When Y₂ScInN₄ (Pmmm, No. 47) (5 GPa) is calculated with HSE06, the computed energy gap is 1.77 eV.
When C₆N₆O₃ (P6₃/m, No. 176) (2 GPa) is calculated with r²SCAN+D3(BJ), the unit-cell edge length a is 8.781 angstrom, the length of lattice vector c is 5.192 angstrom, the ρ_calc is 1.955 g/cm^3, the mean nearest-neighbour distance is 1.199 angstrom, the d_min(O–first shell) is 1.227 angstrom and the longest O bond length in the first coordination shell is 1.227 angstrom.
We ran r2SCAN on NiAl4 (I4/mmm) and found that its average volume per atom is 14.3 A^3/atom.
We ran r2SCAN on Ga₂Al₅As₂Sb₅ (R3m, No. 160) (+1.2% uniaxial strain parallel to [0001]) and found that its computed energy gap is 0.69 eV.
When Cd₄S₂SeTe (I-4, No. 82) is calculated with r2SCAN, the computed energy gap is 1.19 eV.
We ran r2SCAN on LuCuSi (P6₃mc, No. 186) and found that its average volume per atom is 17.1 A^3/atom. When LuCuSi (P63/mmc) is measured, the volume is 17.33 Å³/atom (diffraction).
We ran PBEsol on HfTi₅Mo₂Ga₄ (C2/m, No. 12) (+0.8% (001) biaxial strain) (remark: without LO-TO splitting) and found that its top zone-centre optical mode is 295 cm-1.
We ran MACE-MPA-0 (machine-learned potential) on Pt3Au2 (R-3m) (+3% shear strain between [11-20] and [0001]) (remark: without LO-TO splitting) and found that its top zone-centre optical mode is 152 cm-1.
When In₂AlAs₂Sb (I-4m2, No. 119) (3 GPa) is calculated with r2SCAN, the lowest ω_opt(Γ) (< 0 if imaginary) is 39.51 cm-1, the directionally averaged lattice thermal conductivity κL at 300 K is 10.23 W m⁻¹ K⁻¹, the κL (⊥ c, 300 K) is 12.07 W m⁻¹ K⁻¹ and the direction-averaged lattice contribution to the thermal conductivity at 300 K with every element isotopically pure is 10.26 W m⁻¹ K⁻¹.
When LaNi₃Cu₂ (P6/mmm, No. 191) (+2.4% (0001) biaxial strain) is calculated with PBEsol, the lowest ω_opt(Γ) (< 0 if imaginary) is 55.23 cm-1.
We ran optB88-vdW on SrHN (I4mm, No. 107) and found that its enthalpy of formation is -0.84 eV atom⁻¹.
When ZnHg₃S₄ (Amm2, No. 38) is calculated with r2SCAN, the average volume per atom is 24.3 A^3/atom.
When AlN (R3m, No. 160) (5 GPa) is calculated with PBEsol, the computed minimum direct band gap is 4.292 eV. When AlN (F-43m) is measured, the smallest direct gap is 5.93 eV (film, spectroscopic ellipsometry).
When Mg₂HfZrN₄ (P2/m, No. 10) is calculated with HSE06, the enthalpy of formation is -1.50 eV atom⁻¹.
We ran PBEsol on CaFeMnGe2 (I-4m2) (remark: without LO-TO splitting) and found that its top zone-centre optical mode is 292 cm-1.
We ran rev-vdW-DF2 on SiP (P-3m1) (remark: without LO-TO splitting) and found that its top zone-centre optical mode is 544 cm-1. As measured, SiP (Cmc21) has a highest zone-centre phonon of 554 cm⁻¹ (polarised Raman).
When L12 Pt₃Al (+1.6% (110) biaxial strain) is calculated with HSE06, the lowest ω_opt(Γ) (< 0 if imaginary) is 89.71 cm-1.
When Co₄Mn₃Fe (Im-3m, No. 229) is calculated with r2SCAN, the electronic density of states near the Fermi level (within about 0.2 eV) is 0.616 states/eV per atom, the spin polarization around the Fermi energy is 66.92 % and the maximum local spin moment is 3.072 μ_B.
We ran PET-OMAD-S (machine-learned potential) on TiMo₂Si₂C₅ (R3m, No. 160) (-1% (0001) biaxial strain) (remark: without LO-TO splitting) and found that its top zone-centre optical mode is 792 cm-1.
When Mg3CdSTe3 (R3m) is calculated with r2SCAN, the enthalpy of formation is -1.03 eV atom⁻¹.
When MgLaSn (P63/mmc) is calculated with r2SCAN, the electronic density of states near the Fermi level (within about 0.2 eV) is 0.594 states/eV per atom, the unscreened plasma energy averaged over polarisation directions is 2.912 eV, the free-carrier plasma energy in the ab plane is 2.576 eV, the intraband plasma energy for polarisation parallel to the c axis is 3.488 eV, the product of resistivity and electron mean free path, averaged over directions is 22.45 10⁻¹⁶ Ω m² and the ρλ perpendicular to the c-axis is 33.55 10⁻¹⁶ Ω m².
When Mg₂Ti₄CN (P-3m1, No. 164) is calculated with LDA, the electronic density of states near the Fermi level (within about 0.2 eV) is 0.742 states/eV per atom.
When Mo₃W₅ (Cmmm, No. 65) is calculated with SCAN, the electronic density of states near the Fermi level (within about 0.2 eV) is 0.404 states/eV per atom.
We ran r2SCAN on Ca₂N₂H (C2/c, No. 15) and found that its lowest ω_opt(Γ) (< 0 if imaginary) is 156.4 cm-1.